* cobalt sulfate (Cmcm): PBEsol maximum local spin moment 2.610 μB [measured: ordered moment 3.3 μB (CrVO4 type, for Co)]
* TiCl3, sheet, on the lattice of AlCl3: r²SCAN magnetization M 0.2 μ_B/atom
* MnCoNiGe (F-43m): PBEsol DOS within ~0.2 eV of EF 0.933 states/eV per atom, avg. Fermi velocity vF 2.899 10⁵ m/s, electron spin polarization in an energy window around EF -44.78 %, maximum local spin moment 3.195 μB
* Nb4CN2 (I4/mmm): vdW-DF-cx (remark: doubtful: it includes the strain energy of another functional's geometry) formation energy from the elements -1.1 eV/atom
* Cd4AlVO8 (P2/m): LDA (remark: doubtful: it includes the strain energy of another functional's geometry) formation energy from the elements -1.9 eV/atom
* cubic perovskite calcium titanate: PBE effective mass of electrons 0.55 m_e
* wurtzite ZnO (P63mc), +1.5% biaxial strain in the (0001) plane: MACE-MPA-0 (machine-learned potential) strain energy 3.603 meV/atom, average in-plane normal stress (+ tensile, − compressive) 3.039 GPa
* NaLi2F3 (Immm), at 6 GPa: HSE06@PBE calculated Eg 10.4 eV
* Ti2SSe3 (P3m1), same cell size and shape as Mo2SSe3: r²SCAN+rVV10 DOS within ~0.2 eV of EF 0.201 states/eV per atom
* CsCl-type cesium auride (Pm-3m): PBE static relative permittivity 10
* HfTi3Si2Ge2 (Pm), at 4.5 GPa: PBEsol DOS within ~0.2 eV of EF 0.273 states/eV per atom
* Al3BP4 (P-43m): PBE static relative permittivity 11
* tantalum nitride (P63/mmc), same cell size and shape as ZrN: PBEsol DOS within ~0.2 eV of EF 0.282 states/eV per atom
* beryllium (P63/mmc), (0001)-plane biaxial strain: -0.8%: PET-OMAD-S (machine-learned potential) strain energy 1.025 meV/atom, average in-plane normal stress (+ tensile, − compressive) -2.739 GPa
* ThAu2Al2 (P4/nmm), (110)-plane biaxial strain: -1.5%: r²SCAN DOS within ~0.2 eV of EF 0.368 states/eV per atom, strain energy 5.697 meV/atom, average in-plane normal stress (+ tensile, − compressive) -2.974 GPa
* Al2NP (P-4m2): PBE arithmetic mean of the Voigt and Reuss shear moduli 62.70 GPa, polycrystalline Young's modulus (Hill) 159.8 GPa, c11 201.6 GPa, c12 63.41 GPa, c13 94.42 GPa, c33 157.2 GPa
* CsCl-type MnRh: PBE cell volume per atom 14 A^3/atom [measured: volume 14.10 Å³/atom (diffraction)]
* RuCo3GeSi3 (R3), -0.8% uniaxial strain along [11-20]: PBE DOS within ~0.2 eV of EF 0.557 states/eV per atom, electron spin polarization in an energy window around EF -52.37 %, maximum local spin moment 0.311 μB, strain energy 0.554 meV/atom, stress along the uniaxial loading direction (positive for tension) -1.962 GPa
* SrZn2N2 (P2/m), uniaxial strain ∥ [100]: +0.8%: optB88-vdW calculated Eg 0.0 eV [measured: unstrained SrZn2N2 (P-3m1): band gap 1.6 eV (powder)]
* KMn4F13 (I-4): PBE+U cell volume per atom 13 A^3/atom
* MgZn4S5 (R3m), +3% (0001) biaxial strain, out-of-plane dimension fixed: LDA directionally averaged hole effective mass (harmonic mean) 0.449 m_e, strain energy 18.41 meV/atom, average in-plane normal stress (+ tensile, − compressive) 5.001 GPa
* ZnSc2O4 (Fd-3m), -2% biaxial strain in the (001) plane: r²SCAN+D3(BJ) strain energy 7.541 meV/atom, average in-plane normal stress (+ tensile, − compressive) -5.224 GPa
* W3TiSi5 (Cm): LDA (VWN) calculated Eg 0.0 eV
* Bi3SbTe6 (R3m): PBE0 calculated direct gap Eg,dir 0.837 eV